Compound	Symmetry	System	Functional	Remark	Result	measured
lithium fluoride LiF	F4̄3m	under 6 GPa pressure	SevenNet-l3i5 (machine-learned potential)	-	enthalpy relative to the rocksalt structure 87.22 meV/atom	-
barium copper selenide Ba₂CuSe₃	P6̄	-	DFT-PBEsol	-	density of states at the Fermi level 1.460 states/eV per atom	-
ordered Hf₀.₂₅Zr₀.₇₅O₂	C222	-	DFT-r2SCAN	-	theoretical band gap 4.57 eV	-
lead vanadium oxide PbV₃O₈	Cmmm	-	DFT-PBEsol	-	energy of formation -2.01 eV per atom	-
Ge3 Li1 Ni1 O8	Pc	-	PBE+U	-	largest spin moment on one atom 2.120 μB	-
FeNiBP	Pm	-	DFT-PBE	doubtful: it includes the strain energy of another functional's geometry	energy of formation -0.07 eV per atom	-
MnFe2Co2	Fmmm	-	DFT-PBE	-	longest distance from Mn to its first shell of neighbours 2.446 Å	-
spinel Na₂MoO₄	-	uniaxial [001] strain of +1%, laterally clamped	DFT-r2SCAN	-	lowest optical phonon at the zone centre (negative if imaginary) 116.7 cm⁻¹; mean electronic relative permittivity 2.794; long-wavelength refractive index (mean over directions) 1.672; birefringence (extraordinary less ordinary index) 0.004	unstrained Na2MoO4 (Fd-3m): refractive index 1.714 (powder, at 589 nm, grain immersion)
ordered Sn₀.₅Ge₀.₄Si₀.₁	Cm	uniaxial strain ε = +3% along [010]	GFN1-xTB (tight binding)	-	energy relative to the unstrained cell 4.385 meV/atom; uniaxial stress, positive in tension 1.583 GPa	-
iron cobalt sulfide FeCo₂S₄	C2/m	-	DFT-PBE	-	theoretical band gap 0.00 eV	-
ordered Ge₀.₃₁₂₅Si₀.₆₈₇₅	Pm	ε_biax = +1% in the (001) plane, all other strains zero	DFT-r2SCAN	-	hole mass (harmonic mean over directions) 0.172 m_e; energy relative to the unstrained cell 2.871 meV/atom; mean in-plane stress, positive in tension 2.248 GPa	-
Fe2CoMn	P4/mmm	-	PET-OMat-S (machine-learned potential)	-	lowest optical phonon at the zone centre (negative if imaginary) 198.1 cm⁻¹	-